CHfSiO6 (space group P1), +2% biaxial strain in the (100) plane | PET-OMat-S+D3(BJ) (machine-learned potential) | average volume per atom 12.3 A^3/atom
SiSe2 (space group I-42d) | PET-OMat-S (machine-learned potential) | compression modulus 18 GPa
AgHgAsS3 (space group Cc), -0.5% biaxial strain in the (001) plane | HSE06@PBE | calculated E$_{gap}$ 2.03 eV; vs expt.: unstrained AgHgAsS3 (Cc): band gap = 1.9 eV (powder)
CoF$_2$ (space group P4$_2$/mnm, #136) | PBEsol | a 4.639 Å | unit-cell edge length c 3.156 Å | density 4.740 g/cm^3 | avg. NN distance r$_{NN}$ 1.986 Å; vs expt.: a = 4.7, c = 3.19 Å (rutile), density = 4.46 g/cm³ (tetragonal)
HfSSe (space group P3m1), -3% uniaxial strain along [0001] | LDA | average volume per atom 21.4 A^3/atom
ScSbTe$_3$, free-standing 2D crystal | PBEsol+SOC (remark: doubtful) | E$_{vac}$ − E$_{CBM}$ 3.81 eV
FeCo$_2$ (space group P$\bar{3}$m1, #164) | PBE | magnetic moment per atom 1.97 Bohr magnetons per atom
MgSc$_2$S$_4$ (space group Fd$\bar{3}$m, #227), started as I-42d | r²SCAN | density 2.656 g/cm^3 | avg. NN distance r$_{NN}$ 2.488 Å | a 10.66 Å | shortest Sc–X distance (X any atom) 2.588 Å; vs expt.: a = 10.63 Å (spinel)
Si$_2$GeO$_6$ (space group C222, #21), -1% biaxial strain in the (010) plane | PBE+D3(BJ) | energy relative to the unstrained structure 1.549 meV atom⁻¹ | half-trace of the in-plane stress tensor (compression negative) -1.683 GPa
K2Mg3Ga3 (space group R3m) | PBEsol | DOS near E$_F$ (about ±0.2 eV) 0.314 states/eV per atom
TaNb$_3$As$_2$N$_2$ (space group Pmm2, #25) | PBEsol | average volume per atom 13.9 A^3/atom
Li$_2$CoRhO$_4$ (space group C2/m, #12), -1.5% biaxial strain in the (100) plane | HSE03 | calculated minimum direct band gap 2.874 eV
rock-salt LaSb | SevenNet-l3i5 (machine-learned potential) | average volume per atom 35.1 A^3/atom; vs expt.: volume = 33.93 Å³/atom (diffraction)
SrFe2F7 (space group C2) | PBE+U | a 11.04 Å | length of lattice vector b 10.24 Å | unit-cell edge length c 5.536 Å | angle β between the conventional lattice vectors a and c 119.6 deg
corundum V$_2$O$_3$, -0.75% biaxial strain in the (0001) plane | PBEsol | largest single-site spin moment (m$_{max}$) 1.011 μB | energy relative to the unstrained structure 1.263 meV atom⁻¹ | half-trace of the in-plane stress tensor (compression negative) -2.531 GPa; vs expt.: unstrained V2O3 (R-3c): ordered moment = 1.2 μB (for V)
BaSrGe$_2$O$_6$ (space group P4/mmm, #123) | PBE | Voigt–Reuss–Hill shear modulus 109.1 GPa | VRH-averaged elastic modulus E 262.4 GPa | elastic stiffness constant C$_{11}$ 250.3 GPa | elastic stiffness constant C$_{12}$ 97.37 GPa | elastic stiffness constant C$_{13}$ 94.06 GPa | elastic stiffness constant C$_{33}$ 250.8 GPa
RhNi$_2$Ag (space group P3m1, #156) | PBEsol | enthalpy of formation 0.21 eV per atom
HfZr$_4$Ti$_3$Si$_8$ (space group Pm, #6), +1.5% biaxial strain in the (001) plane, other dimensions held | PBE | DOS near E$_F$ (about ±0.4 eV) 0.386 states/eV per atom | energy relative to the unstrained structure 7.551 meV atom⁻¹ | half-trace of the in-plane stress tensor (compression negative) 4.765 GPa
InS (space group R3m, #160) | LDA | lowest zone-center optical phonon frequency (negative if imaginary) 47.00 cm-1
HfWO$_4$ (space group Cmmm, #65), -3% uniaxial strain along [001] | r²SCAN (remark: doubtful) | uniaxial stress σ (positive in tension) -6.425 GPa
Ni3Al (space group Fm-3m), at 12 GPa | LDA | DOS near E$_F$ (about ±0.2 eV) 0.622 states/eV per atom | mean Fermi velocity ⟨v$_F$⟩ 3.407 10⁵ m/s
Li4Fe3CoO8 (space group R-3m), -1% uniaxial strain along [0001] | PBEsol | average volume per atom 8.6 A^3/atom
ordered Sc$_{0.75}$In$_{0.25}$N (space group C2/m, #12), +2.25% biaxial strain in the (001) plane | PBE (remark: without LO-TO splitting) | maximum zone-center phonon frequency (no LO-TO splitting) 580 cm-1
rock-salt TiN (space group Fm$\bar{3}$m, #225), -2% uniaxial strain along [001] | PBE | Fermi-level density of states 0.398 states/eV per atom | mean Fermi velocity ⟨v$_F$⟩ 7.376 10⁵ m/s